First-principles data

r2SCAN run on TlAgO(SeO4) (C2/c) finished: mean net atomic charge of Tl from Bader analysis = 1.68 e, mean net atomic charge of Ag from Bader analysis = 0.77 e, mean net atomic charge of Se from Bader analysis = 2.93 e, mean net atomic charge of O from Bader analysis = -1.08 e
r2SCAN run on Mg2PdSn (P63/mmc) finished: reflectivity for light of wavelength 450 nm = 56 %, reflectivity for light of wavelength 550 nm = 58 %, reflectivity for light of wavelength 633 nm = 60 %, reflectivity for light of wavelength 650 nm = 60 %
r2SCAN+rVV10 run on γ′-GaSe (R-3m) finished: modulus of elasticity in shear = 20.0 GPa, modulus of elasticity in tension = 49.5 GPa, Poisson coefficient = 0.24, mass density = 5.02 g/cm³, B = 26.9 GPa, universal anisotropy factor AU = 2.7; vs observed: GaSe (P-6m2): bulk modulus 28.6 GPa (the Reuss average, which is a lower bound, from measured elastic constants); GaSe (hexagonal, P63/mmc): density 5.03 g/cm³
r2SCAN with spin–orbit coupling run on K2MnI2Cl2 (C2/m) finished: MAE per unit volume = 0.22 MJ/m³, magnetic anisotropy energy (MAE) = 0.31 meV per magnetic atom